DFT results

crystal; space group; system; lab value; theory; remark; result
triclinic CaAgAuSiTe₃Se; P1, triclinic; -; -; r2SCAN; -; directionally averaged hole effective mass (harmonic mean) 0.546 m₀
monoclinic Mo₂Pt₂Se₅Te₃; Pm, monoclinic; -; -; optB88-vdW; -; mean density of states in a window of roughly ±0.4 eV centred on EF 0.622 states/eV per atom
monoclinic Pd₆Co; C2/m, monoclinic; -; -; PBEsol; without LO-TO splitting; highest phonon wavenumber at q = 0 (without LO–TO splitting) 223 cm⁻¹
C6H22Br4N2Sn; P-1; at 3 GPa; -; rVV10; -; average electron effective mass 1.07 m₀
cubic BaCaTaNbO₆; F4̄3m, cubic; +1% axial strain in the [001] direction; -; PBEsol; -; V/N 13.2 Å³ per atom
triclinic Cu₃AgPb₂S₄Se₂; P1, triclinic; cell parameters taken from Cu₃AgSn₂S₄Se₂; -; LDA; -; calculated energy gap 0.00 eV
α-O; C2/m; -; -; rVV10; doubtful; directionally averaged hole effective mass (harmonic mean) 4.608 m₀
Ru3Ag2Co2; C2/m; -; -; N12; -; magnetic moment per atom 0.39 μB per atom
triclinic CuAgAl₂S₂Te₂; P1, triclinic; P1 ordering, 58% unlike pairs; -; MACE-MPA-0 (machine-learned potential); -; V/N 24.8 Å³ per atom
K5Br4I; C2/m; -; -; HSE06; doubtful: it includes the strain energy of another functional's geometry; E_f -1.87 eV/atom
rhombohedral BaMnFeP₂O₈; R3, rhombohedral; -; -; PBEsol+DMFT; not the ground state; "largest long-lived d-shell local moment in the paramagnetic state 4.842 Bohr magnetons; largest instantaneous d-shell magnetic moment 4.857 Bohr magnetons"
tetragonal Mg₂Cd₃S₅; I4̄m2, tetragonal; -; -; r2SCAN; -; directionally averaged hole effective mass (harmonic mean) 0.547 m₀
trigonal In₂Al₂PAs₃; P3m1, trigonal; -; -; vdW-DF-C09; -; calculated energy gap 0.49 eV
CaSc2O4; Pnma; at 10 GPa; CaSc2O4 (Pnma) at ambient pressure: volume = 12.20 Å³/atom (diffraction); PBEsol; -; V/N 10.9 Å³ per atom
trigonal Mn₂GeBr₆; P3̄1c, trigonal; -; -; MACE-MPA-0 (machine-learned potential); doubtful: it includes the strain energy of another functional's geometry; E_f -0.89 eV/atom
Cr2PdTe6; P-31m; at 4 GPa; -; PBEsol+SOC; -; "mean density of states in a window of roughly ±0.2 eV centred on EF 0.428 states/eV per atom; maximum spin magnetic moment on a single atom 2.561 Bohr magnetons; maximum absolute m_orb over all atomic sites 0.013 Bohr magnetons"
α-nitrogen; Pa3̄, cubic; pressure: 2 GPa; N2 (Pa-3): optical gap = 8.5 eV (film, 6 K, VUV absorption); DD-PBE0; -; calculated lowest direct band-gap energy E_dir 13.57 eV
In2SnGeGa2Se6; Amm2; +0.75% biaxial strain in the (001) plane; -; r2SCAN; -; "cell length a 5.736 angstrom; unit-cell parameter b 5.729 angstrom; cell parameter along the c axis 17.51 angstrom; calculated density 5.968 g/cc; average nearest-neighbor distance 2.782 angstrom; minimum first-shell coordination distance d_min of In 2.865 angstrom"
MgMn2SSe2; Imm2; on the lattice of MgZn2SSe2; -; SCAN+rVV10; -; maximum spin magnetic moment on a single atom 4.433 Bohr magnetons
monoclinic CePd₂Al₃In₅; Cm, monoclinic; -; -; r2SCAN; -; magnetic moment per atom 0.10 μB per atom
monoclinic Na₆Fe₂O₅; Cm, monoclinic; -; -; HSE06; -; calculated energy gap 2.53 eV
orthorhombic Mn₄C₃O; Cmmm, orthorhombic; -; -; HSE06; -; magnetic moment per atom 1.68 μB per atom
orthorhombic arsenic triselenide; Pnma, orthorhombic; -; -; LDA; -; directionally averaged hole effective mass (harmonic mean) 0.735 m₀
monoclinic LiH₃O₂; C2/m, monoclinic; biaxial ε∥ = -0.75%, (001) plane; -; r2SCAN+D3(BJ); doubtful; directionally averaged hole effective mass (harmonic mean) 3.096 m₀
rhombohedral Mn₆Si₃Ge; R3m, rhombohedral; pressure: 6 GPa; -; PBEsol+DMFT; -; "largest long-lived d-shell local moment in the paramagnetic state 0.908 Bohr magnetons; largest instantaneous d-shell magnetic moment 2.104 Bohr magnetons; quasi-particle mass in units of the bare band mass 2.224"
cubic NbCoNiAl; F4̄3m, cubic; biaxial ε∥ = -1%, (001) plane; -; revTPSS; -; V/N 12.9 Å³ per atom
tetragonal Ru₄NiPt₃Al₈; I4/mmm, tetragonal; -; -; r2SCAN; -; "cell length a 8.323 angstrom; cell parameter along the c axis 6.159 angstrom; calculated density 9.841 g/cc; average nearest-neighbor distance 2.559 angstrom"
orthorhombic PbSnS₂; Amm2, orthorhombic; biaxial ε∥ = -1%, (001) plane; -; LDA; -; V/N 23.0 Å³ per atom
monoclinic Mg₂CdSn₃O₆; Cm, monoclinic; applied [100]–[010] shear of +6.75%; -; HSE06+D3; -; calculated energy gap 2.47 eV
orthorhombic carbon ditelluride; Cmce, orthorhombic; pressure: 2 GPa; -; HISS; -; mean density of states in a window of roughly ±0.2 eV centred on EF 0.027 states/eV per atom
trigonal VSn₄Te₁₀; P3̄m1, trigonal; -2% axial strain in the [112̄0] direction; -; HISS; -; magnetic moment per atom 0.13 μB per atom
monoclinic Hf₂TiPd₂Ni₂Sb₄; Pm, monoclinic; pressure: 8 GPa; -; PBEsol; -; mean density of states in a window of roughly ±0.4 eV centred on EF 0.396 states/eV per atom